1. α-cristobalite SiO2 in P41212, -0.5% biaxial strain in the (001) plane: evGW0@PBEsol calculated band gap 9.04 eV [measured: unstrained SiO2 (phase not stated): band gap = 9.0 eV (indirect)]
2. Ti3NbIr2 in Cmmm: BLYP density of states within about 0.2 eV of the Fermi level 0.557 states/eV per atom
3. FePd in I41/amd, -0.5% biaxial strain in the (001) plane: HSE magnetic moment 1.85 μB/atom [measured: unstrained Fe0.5Pd0.5 (alloy, Fm-3m): saturation moment per atom = 1.586 μB]
4. SrCu₂O₂ in I4₁/amd, no. 141: BEEF-vdW formation energy -1.46 eV/atom
5. B4 ZnO, -2% biaxial strain in the (10-10) plane: PET-OMAD-S (machine-learned potential) volume 11.6 Å³/atom [measured: unstrained ZnO (P63mc): volume = 11.90 Å³/atom (293 K, diffraction)]
6. Bi₂Te₃ in R3̄c, no. 167: HISS+SOC calculated band gap 0.41 eV [measured: Bi2Te3 (rhombohedral tetradymite, R-3m): band gap = 0.15 eV (spectroscopy)]
7. Ta in Im3̄m, no. 229, -1.5% biaxial strain in the (111) plane: r2SCAN+SOC density of states within about 0.2 eV of the Fermi level 1.314 states/eV per atom, mean Fermi velocity 5.916 10⁵ m/s, Drude plasma energy (mean over directions) 8.826 eV, Drude plasma energy (in the basal plane) 8.821 eV, Drude plasma energy (along c) 8.837 eV, resistivity times mean free path, ρλ (mean over directions) 4.280 10⁻¹⁶ Ω m² [measured: unstrained Ta (Im-3m): plasma energy = 7.2 eV (295 K, Drude fit)]
8. SnGe in Imm2, no. 44: GGA-PBEsol volume 28.6 Å³/atom
9. LuCuO₂ in P6₃/mmc, no. 194, on the lattice of YCuO2: r²SCAN calculated band gap 2.66 eV
10. Ti3Cu4 in I4/mmm, +0.5% uniaxial strain along [001]: r²SCAN magnetic moment 0.06 μB/atom
11. Rb3CuI2 in Immm, +0.5% biaxial strain in the (001) plane: LDA+U energy relative to the unstrained cell 0.148 meV/atom, mean in-plane stress, positive in tension 0.109 GPa
12. GaAl₂SbP₂ in Cm, no. 8: M08-HX calculated smallest direct gap 3.316 eV
13. RbBaSrO6I in R3, on the lattice of CsBaSrO6I: CAM-B3LYP calculated smallest direct gap 6.989 eV
14. Li₂MgBr₂Cl₂ in Cmmm, no. 65: PET-OMat-S (machine-learned potential) shear modulus (Hill average) 10.55 GPa, Young's modulus (Hill average) 27.40 GPa, highest zone-centre vibration of the computed cell 336.2 cm⁻¹, energy of mixing from Li2MgBr4 and Li2MgCl4 in the Cmmm structure 8.688 meV/atom, Poisson's ratio (Hill average) 0.298, longitudinal speed of sound in a polycrystal 3.563 km/s
15. CaIn₂Sn₂ in P3̄m1, no. 164: GGA-PBEsol density of states within about 0.2 eV of the Fermi level 0.275 states/eV per atom, Drude plasma energy (mean over directions) 3.571 eV, Drude plasma energy (in the basal plane) 3.939 eV, Drude plasma energy (along c) 2.687 eV, resistivity times mean free path, ρλ (mean over directions) 28.67 10⁻¹⁶ Ω m², resistivity times mean free path, ρλ (in the basal plane) 24.10 10⁻¹⁶ Ω m²
16. antiperovskite Ca₃SnO in Pm3̄m, no. 221: rSCAN volume 22.4 Å³/atom [measured: volume = 22.59 Å³/atom (diffraction)]
17. Heusler MnCo₂Ge, at 10 GPa: HSE magnetic moment 1.31 μB/atom [measured: MnCo2Ge (L21, Fm-3m) at ambient pressure: saturation moment per atom = 1.28 μB (spontaneous magnetisation at 4.2 or 5 K)]
18. HfTaIn₄ in P4/mmm, no. 123, +1% biaxial strain in the (001) plane: HSE (remark: without LO-TO splitting) highest zone-center phonon 167 cm-1
19. LiAg₃O₂ in Amm2, no. 38: r2SCAN+D3(BJ)-ATM volume 13.7 Å³/atom [measured: LiAg3O2 (Ibam): volume = 14.10 Å³/atom (diffraction)]
20. CaLuRh₂ in Cmmm, no. 65: HSE calculated band gap 0.00 eV
21. SiGe in Fmmm, at 3 GPa: GFN1-xTB (tight binding) (remark: without LO-TO splitting) highest zone-center phonon 477 cm-1 [measured: Si0.5Ge0.5 (diamond-type random alloy, Fd-3m): highest zone-centre phonon = 490 cm⁻¹ (film, 300 K, Raman scattering)]
22. ScCd₂ in P6/mmm, no. 191: PET-MAD-S 1.6 (machine-learned potential) volume 21.4 Å³/atom
23. HfZrMo₄ in F4̄3m, no. 216: r²SCAN density of states within about 0.2 eV of the Fermi level 0.503 states/eV per atom
24. Ba₂InPO₆ in Fm3̄m, no. 225, +1.5% biaxial strain in the (001) plane: HSE lowest optical phonon at the zone centre (negative if imaginary) 135.4 cm⁻¹
25. Na2Be2AsP in C2/m: r²SCAN mean electronic relative permittivity 6.798, long-wavelength refractive index (mean over directions) 2.607
26. Mg3Cu2ZnSi2 in P3m1, on the lattice of Mg3Ir2ZnSi2: rVV10 density of states within about 0.2 eV of the Fermi level 0.321 states/eV per atom
27. Ti2Ge in I4/mmm: DFT-LDA formation energy -0.57 eV/atom
28. KNa2CuO2 in I4/mmm: AM05 calculated smallest direct gap 2.033 eV
29. InAl₂N₃ in P3̄m1, no. 164, -0.8% uniaxial strain along [11-20]: DFT-LDA calculated band gap 2.34 eV
30. L12 Pt₃Ag in Pm3̄m, no. 221, +0.8% uniaxial strain along [001]: HSE lowest optical phonon at the zone centre (negative if imaginary) 123.2 cm⁻¹
31. SrPtTe in I4₁md, no. 109, on the lattice of BaPtTe: r²SCAN mean distance to the nearest neighbour 2.960 Å, mean distance from the Sr site to its 12 nearest neighbours 3.559 Å
32. Ca2NI in P63/mmc, at 0.5 GPa: rev-vdW-DF2 volume 22.6 Å³/atom